Simulation summary

Compound	Symmetry	System	Functional	Remark	Calculated band gap [eV]	experimental value
NbTeI3	P2/c, monoclinic	ultrathin sheet, 1 layer thick	GLLB-SC	-	1.35	-
nickel sulfide (Ni3S2)	R32, rhombohedral	(0001) surface plane, 7.0 Å thick film	r2SCAN	-	0.00	bulk Ni3S2 (R32): band gap 0 eV (a metal, no gap)
YGeBi	Cmcm	(001) surface, 12.4 Å film	PBEsol	-	0.00	-
aluminum tungsten oxide (Al2WO6)	P-31m, trigonal	(11-20) surface plane, 7.2 Å thick film	PBEsol	doubtful: the cell's symmetry or starting geometry may have kept it from a lower structure	1.94	-
W2Ru6SiGe3	I4mm	-	PBEsol	-	0.00	-
cadmium tin telluride (Cd3SnTe4)	Pm-3m, cubic	-	HSE06	-	0.00	-
strontium iron nitride (SrFeN2)	P21/c, monoclinic	(010) surface plane, 15.3 Å thick film	r2SCAN+rVV10	-	0.00	-
scandium hafnium tin carbide (Sc3HfSn2C2)	P3m1, trigonal	(11-20) surface plane, 6.7 Å thick film	HSE06	-	0.00	-
magnesium iron oxide (MgFe3O4)	Pm-3m, cubic	-	LAK	-	0.00	-
strontium lanthanum oxide (SrLaO4)	Cm, monoclinic	(010) surface plane, 8.1 Å thick film	HISS	doubtful	0.25	-
PbCd3SSe3	Pmm2, orthorhombic	-	DD-r2SCANH	-	1.81	-
Mg-Sc-Ni compound Mg3ScNi4	P4/mmm, tetragonal	(110) surface plane, 4.4 Å thick film	GAM	-	0.00	-